According to r2SCAN+U, orthorhombic NaNiVF7 in Imma, orthorhombic has a cell volume per atom of 14.0 Å³ per atom.
At the PBEsol level, tetragonal VFe in I4/mcm, tetragonal shows a maximum magnetic moment on an individual atom of 1.19 μB, a μ0M of 0.18 T, a magnitude of the spin polarisation of the Fermi-level density of states of 25 % and a lowest energy among non-FM spin configurations, referenced to FM of 25 meV per magnetic atom. Experimentally, VFe (CuZn type, Pm-3m) has a saturation moment per atom of 0.49 μB (0 K, ordered state). Experimentally, VFe (Pm-3m) has an ordered moment of 0.9 μB (for Fe, ordered alloy, sublattice average, slight atomic disorder, neutron diffraction).
According to r²SCAN, triclinic Sr5CoP4 in P-1, triclinic has a cell volume per atom of 27.7 Å³ per atom.
At the r2SCAN+rVV10 level, BaAgCl4 in Cmc21 shows a cell volume per atom of 26.0 Å³ per atom.
According to r²SCAN, the (11-20) surface of KBiScOsO6 in R3 has a surface formation energy of 1.02 J m⁻².
According to r²SCAN, monoclinic Ca4SnO5 in P21/m, monoclinic has a ρ of 3.95 g cm⁻³, a formation energy with respect to competing phases of 65 meV per atom, a cohesive energy of 5.40 eV/atom and a D(EF) of 0.02 per eV per atom.
According to r2SCAN+U, orthorhombic CoFeVO5 in Cmc21, orthorhombic has a K0 of 112 GPa.
According to r2SCAN+U, Ni2FeRuO6 in R3 has a cell volume per atom of 10.1 Å³ per atom.
At the r²SCAN level, Cr6B in Pmmm shows a maximum magnetic moment on an individual atom of 2.48 μB, a μ0M of 0.08 T and a magnitude of the spin polarisation of the Fermi-level density of states of 20 %.
At the r2SCAN+rVV10 level, monoclinic AuGaZrO4 in C2/m, monoclinic shows a formation energy of -2.29 eV/atom.
At the HSE06 level, orthorhombic cobaltous bromide in Pna21, orthorhombic shows an average altermagnetic splitting ⟨ΔE⟩ from HSE06 of 0.022 eV.
According to r2SCAN+U, trigonal calcium difluoride in P-31m, trigonal has a cell volume per atom of 15.4 Å³ per atom. Experiment gives CaF2 (Fm-3m) a volume of 13.58 Å³/atom (diffraction).